Compound	Space group	Case	Method	Remark	Result	experiment
tetragonal UAu2Si2	P4/nmm	-	PBEsol+SOC	not the ground state	electronic density of states near the Fermi level (within about 0.2 eV) 1.486 states/eV per atom; maximum spin magnetic moment on a single atom 1.985 Bohr magnetons; largest orbital moment magnitude on any atom 3.035 Bohr magnetons	UAu2Si2 (I4/mmm): ordered moment 0.9 μB (for U, give or take 0.1, in an up-up-down pattern of equal moments, at 2 K, by neutron diffraction and magnetisation, on a single crystal)
SrInAs	P-6m2	-	DFT (r2SCAN)	-	electronic density of states near the Fermi level (within about 0.2 eV) 0.388 states/eV per atom; mean Fermi speed 5.949 10⁵ m/s	-
orthorhombic In4NAs3	Pmm2	+1.5% (001) biaxial strain, out-of-plane dimension fixed	DFT (r2SCAN)	-	electronic density of states near the Fermi level (within about 0.2 eV) 0.029 states/eV per atom; strain-induced change in total energy 4.737 meV per atom; direction-averaged in-plane stress σ_ip (positive for tension) 2.112 GPa	-
trigonal Ta2MoSe4Te2	P3m1	ε_biax = +4.5% in the (0001) plane	HSE12s+SOC	-	electronic density of states near the Fermi level (within about 0.2 eV) 0.445 states/eV per atom	-
orthorhombic VPd2	Immm	ε_biax = +2% in the (010) plane	r2SCAN+SOC	-	electronic density of states near the Fermi level (within about 0.2 eV) 0.831 states/eV per atom; mean Fermi speed 3.844 10⁵ m/s	-
WTaTe4	Cmm2	-	hybrid DFT (HSE06)	-	electronic density of states near the Fermi level (within about 0.2 eV) 0.313 states/eV per atom	-
triclinic Li7In	P-1	-	HISS	-	electronic density of states near the Fermi level (within about 0.2 eV) 0.281 states/eV per atom; shear modulus (VRH average) 9.06 GPa; Hill Young's modulus E_H 23.35 GPa; VRH Poisson's ratio 0.288; aggregate compressional wave velocity V_P 4.186 km/s; transverse acoustic velocity v_T in polycrystalline form 2.283 km/s	-
Ti4InN2S	P-6m2	+2.4% biaxial strain in the (11-20) plane, other dimensions held	r2SCAN+SOC	-	electronic density of states near the Fermi level (within about 0.2 eV) 0.565 states/eV per atom	-